{"compound": "CsNbOF4", "space_group": "C2", "system": "(100) face", "method": "band alignment in G0W0 (on r²SCAN's bands)", "quasiparticle ionisation energy (IE) from G_0W_0 [eV]": 10.63, "G0W0 electron affinity of the most stable surface [eV]": 2.65}
{"compound": "Li2CaSiO4", "space_group": "I-42m", "system": "(100) face", "method": "band alignment in G0W0 (on r²SCAN's bands)", "quasiparticle ionisation energy (IE) from G_0W_0 [eV]": 9.87, "depth of the G0W0 quasiparticle conduction band edge below the vacuum level [eV]": 1.19}
{"compound": "Nb2Mo2O11", "space_group": "Imm2", "system": "(010) face", "method": "band alignment in G0W0 (on r²SCAN's bands)", "quasiparticle ionisation energy (IE) from G_0W_0 [eV]": 9.55, "G0W0 electron affinity of the most stable surface [eV]": 5.87}
{"compound": "CdCl2", "space_group": "R-3m", "system": "(0001) surface", "method": "band alignment in G0W0 (on r²SCAN's bands)", "quasiparticle ionisation energy (IE) from G_0W_0 [eV]": 9.77, "G0W0 electron affinity of the most stable surface [eV]": 3.82}
{"compound": "InGeAsO6", "space_group": "P4_2nm", "system": "(100) face", "method": "band alignment in G0W0 (on r²SCAN's bands)", "remark": "a learned potential puts a cut that couldn't be used 0.10 J/m² lower", "quasiparticle ionisation energy (IE) from G_0W_0 [eV]": 9.36, "G0W0 electron affinity of the most stable surface [eV]": 6.44}
{"compound": "R-Nb2O5", "space_group": "C2/m", "system": "(001) face", "method": "band alignment in G0W0 (on r²SCAN's bands)", "quasiparticle ionisation energy (IE) from G_0W_0 [eV]": 9.50, "G0W0 electron affinity of the most stable surface [eV]": 5.57, "experimental value": "Nb2O5 (phase not stated): ionisation energy 7.79 eV, electron affinity 4.33 eV"}
{"compound": "BaTiN2", "space_group": "P4/nmm", "system": "(001) face", "method": "band alignment in G0W0 (on r²SCAN's bands)", "quasiparticle ionisation energy (IE) from G_0W_0 [eV]": 2.47, "G0W0 electron affinity of the most stable surface [eV]": 0.62}
{"compound": "Ga6SnO10F2", "space_group": "C2/m", "system": "(201) surface", "method": "band alignment in G0W0 (on r²SCAN's bands)", "quasiparticle ionisation energy (IE) from G_0W_0 [eV]": 10.05, "G0W0 electron affinity of the most stable surface [eV]": 5.53}
{"compound": "K2MgO2", "space_group": "Ibam", "system": "(010) face", "method": "G₀W₀@r²SCAN, with the vacuum from r²SCAN", "quasiparticle ionisation energy (IE) from G_0W_0 [eV]": 4.60, "depth of the G0W0 quasiparticle conduction band edge below the vacuum level [eV]": -0.79}
{"compound": "InSb2Se", "space_group": "P-1", "system": "(010) face", "method": "band alignment in G0W0 (on r²SCAN's bands)", "quasiparticle ionisation energy (IE) from G_0W_0 [eV]": 5.36, "G0W0 electron affinity of the most stable surface [eV]": 4.37}
{"compound": "TlGa3(BO3)4", "space_group": "R-3c", "system": "(01-12) surface", "method": "band alignment in G0W0 (on r²SCAN's bands)", "remark": "from the mean of two faces 0.3 eV apart", "quasiparticle ionisation energy (IE) from G_0W_0 [eV]": 9.56, "G0W0 electron affinity of the most stable surface [eV]": 4.15}
{"compound": "Al2TeO6", "space_group": "P42/mnm", "system": "(110) surface", "method": "band alignment in G0W0 (on r²SCAN's bands)", "quasiparticle ionisation energy (IE) from G_0W_0 [eV]": 10.09, "depth of the G0W0 quasiparticle conduction band edge below the vacuum level [eV]": 4.74}
{"compound": "defect chalcopyrite ZnIn2Te4", "system": "(100) face", "method": "band alignment in G0W0 (on r²SCAN's bands)", "quasiparticle ionisation energy (IE) from G_0W_0 [eV]": 6.56, "G0W0 electron affinity of the most stable surface [eV]": 4.63}
{"compound": "Ga2AlF7", "space_group": "Cmcm", "system": "(001) face", "method": "band alignment in G0W0 (on r²SCAN's bands)", "quasiparticle ionisation energy (IE) from G_0W_0 [eV]": 9.57, "G0W0 electron affinity of the most stable surface [eV]": 2.63}
{"compound": "BaZn3O4", "space_group": "P3_121", "system": "(0001) face", "method": "band alignment in G0W0 (on r²SCAN's bands)", "quasiparticle ionisation energy (IE) from G_0W_0 [eV]": 5.34, "depth of the G0W0 quasiparticle conduction band edge below the vacuum level [eV]": 1.85}
{"compound": "In2O3", "space_group": "P-3", "system": "(0001) surface", "method": "band alignment in G0W0 (on r²SCAN's bands)", "quasiparticle ionisation energy (IE) from G_0W_0 [eV]": 9.28, "G0W0 electron affinity of the most stable surface [eV]": 6.60, "experimental value": "In2O3 (Ia-3): ionisation energy 8.15 eV, electron affinity 4.5 eV"}
{"compound": "KNaAl2Te2S2", "space_group": "C2/c", "system": "(001) face, against: water", "method": "band alignment in G0W0 (on r²SCAN's bands)", "quasiparticle ionisation energy (IE) from G_0W_0 [eV]": 6.70, "depth of the G0W0 quasiparticle conduction band edge below the vacuum level [eV]": 2.84, "G₀W₀ band-edge margin for HER at pH 7 [eV]": 1.18, "depth of the G₀W₀ valence band maximum below the water oxidation level at pH 7 [eV]": 1.45, "lower of the G0W0 driving forces for HER and OER on the most stable facet at pH 7 [eV]": 1.18}
{"compound": "BiGa3O6F2", "space_group": "Cmmm", "system": "(100) face", "method": "band alignment in G0W0 (on r²SCAN's bands)", "quasiparticle ionisation energy (IE) from G_0W_0 [eV]": 9.23, "G0W0 electron affinity of the most stable surface [eV]": 6.78}
{"compound": "TlCl3", "space_group": "Pnnm", "system": "(013) face", "method": "band alignment in G0W0 (on r²SCAN's bands)", "quasiparticle ionisation energy (IE) from G_0W_0 [eV]": 9.49, "depth of the G0W0 quasiparticle conduction band edge below the vacuum level [eV]": 6.55}
{"compound": "GaSbO4", "space_group": "P-421m", "system": "(110) surface", "method": "band alignment in G0W0 (on r²SCAN's bands)", "quasiparticle ionisation energy (IE) from G_0W_0 [eV]": 9.68, "G0W0 electron affinity of the most stable surface [eV]": 5.99}
{"compound": "GaGeAsO6", "space_group": "P312", "system": "(0001) surface, atoms: as cut", "method": "band alignment in G0W0 (on r²SCAN's bands)", "quasiparticle ionisation energy (IE) from G_0W_0 [eV]": 8.20, "depth of the G0W0 quasiparticle conduction band edge below the vacuum level [eV]": 3.70}
{"compound": "ordered Cs0.5Na0.5Se", "space_group": "P6_3/mmc", "system": "(0001) face", "method": "band alignment in G0W0 (on r²SCAN's bands)", "quasiparticle ionisation energy (IE) from G_0W_0 [eV]": 4.38, "depth of the G0W0 quasiparticle conduction band edge below the vacuum level [eV]": 1.72}
{"compound": "Pb3Zr2TiO12", "space_group": "P2/c", "system": "(010) face", "method": "band alignment in G0W0 (on r²SCAN's bands)", "remark": "about 0.3 eV more on a face of like energy", "quasiparticle ionisation energy (IE) from G_0W_0 [eV]": 8.13, "G0W0 electron affinity of the most stable surface [eV]": 4.84}
{"compound": "NaCl-type SrTe", "system": "(100) face", "method": "band alignment in G0W0 (on r²SCAN's bands)", "quasiparticle ionisation energy (IE) from G_0W_0 [eV]": 5.78, "G0W0 electron affinity of the most stable surface [eV]": 2.49, "experimental value": "SrTe (Fm-3m): electron affinity 2.4 eV (temperature dependence of conductivity and thermionic emission)"}